[DFT (r2SCAN)] RhPt [P4/nmm]: mass density = 17.04 g/cm^3, average nearest-neighbor distance = 2.685 Å, unit-cell parameter a = 2.730 Å, c = 7.790 Å, ⟨d⟩ from the Rh site to its 12 NNs = 2.707 Å
[WC] MgSc3Mn2 [P4/mmm], on the lattice of MgSc3Ru2: computed bandgap = 0.00 eV
[PET-MAD-S 1.6 (machine-learned potential)] VPtAl2 [P4/mmm]: wavenumber of the lowest-lying optical phonon at the Brillouin zone centre (negative if imaginary) = 108.3 1/cm
[r2SCAN+D3(BJ)] SrV2PdS8 [P-3]: wavenumber of the lowest-lying optical phonon at the Brillouin zone centre (negative if imaginary) = 48.36 1/cm
[SevenNet-l3i5 (machine-learned potential)] V2Pt3Zn [P4/mmm], +1.5% uniaxial strain along [001], other dimensions held (remark: without LO-TO splitting): highest optical phonon frequency at Γ = 270 1/cm
[hybrid DFT (HSE06)] B4PBiSb2 [R3m]: computed bandgap = 0.80 eV
[DFT (r2SCAN)] Ca2NiPtN [P4/mmm]: computed bandgap = 0.00 eV
[rev-vdW-DF2] cinnabar (HgS) [P3221], -4.5% biaxial strain in the (10-10) plane, other dimensions held (remark: doubtful: two programs disagree under rev-vdW-DF2): strain energy = 21.48 meV atom⁻¹, mean in-plane normal stress in the tension-positive convention = -3.654 GPa
[DFT-PBEsol] Rb2OsO2F4 [C2/m], +2.25% shear strain between [010] and [100] (remark: doubtful): static k value = 8.6
[DFT-PBEsol] Ti3Co2Ir3 [P-62m], -1.2% uniaxial strain along [0001]: average DOS within approximately ±0.2 eV of the Fermi level = 0.962 states/eV per atom, strain energy = 1.647 meV atom⁻¹, axial stress under uniaxial loading (tensile positive) = -2.981 GPa
[hybrid DFT (HSE06)] HfTi2SiC4 [P3m1], +1.6% biaxial strain in the (0001) plane, other dimensions held: computed bandgap = 1.52 eV
[N12-SX] MgZn3O4 [P-4m2], +3% biaxial strain in the (001) plane: computed lowest direct bandgap = 3.005 eV; vs measured: Mg0.25Zn0.75O (alloy, wurtzite, P63mc): band gap 3.8 eV (film, 300 K, optical absorption)
[DFT-PBEsol] In4P2AsSb [P3m1]: G_Hill = 24.38 GPa, Hill-averaged Young's modulus = 63.80 GPa, stiffness matrix element C11 = 89.17 GPa, stiffness matrix element C12 = 43.36 GPa, stiffness matrix element C13 = 31.45 GPa, stiffness matrix element C33 = 109.1 GPa
[AM05] famatinite Cu3SbS4 [I-42m], +2% uniaxial strain along [100]: atomic volume = 19.5 A^3/atom; vs measured: unstrained Cu3SbS4 (I-42m): volume 19.49 Å³/atom (diffraction)
[DFT (r2SCAN)] Ag2CuAsTe4 [I-4], +2% biaxial strain in the (110) plane, other dimensions held: wavenumber of the lowest-lying optical phonon at the Brillouin zone centre (negative if imaginary) = 28.53 1/cm
[GAM] Ca3Cd2As4 [C2/m], on the lattice of Ca3Cd2P4: average DOS within approximately ±0.2 eV of the Fermi level = 0.162 states/eV per atom
[DFT (r2SCAN)] Ba4MgTe5 [R-3m]: formation energy per atom = -1.84 eV per atom
[SevenNet-l3i5 (machine-learned potential)] Sc2N [P-3m1], on the lattice of Sc2O: wavenumber of the lowest-lying optical phonon at the Brillouin zone centre (negative if imaginary) = 180.2 1/cm
[r2SCAN+rVV10] Pd3FeAg2 [P4/mmm]: atomic volume = 15.1 A^3/atom
[PET-OMAD-S (machine-learned potential)] Sc3ZnGa2 [P4/mmm]: stiffness matrix element C44 = 74.45 GPa, isotropic Poisson ratio (VRH) = 0.272, longitudinal sound velocity v_l (polycrystalline) = 5.153 km s⁻¹, S-wave velocity of the polycrystalline material = 2.883 km s⁻¹, Debye temperature from elastic constants = 364.2 K
[rSCAN] TaAl2 [P6/mmm], on the lattice of ZrAl2: computed bandgap = 0.00 eV
[PET-OMat-S (machine-learned potential)] LaCoP [I41md]: wavenumber of the lowest-lying optical phonon at the Brillouin zone centre (negative if imaginary) = 84.02 1/cm
[DD-RSH-CAM] Al6WO12 [R-3]: computed bandgap = 5.96 eV
[hybrid DFT (HSE06)] LaGe2TaO8 [I-4]: computed lowest direct bandgap = 5.120 eV, hole effective mass m_h* harmonically averaged over directions = 1.341 m0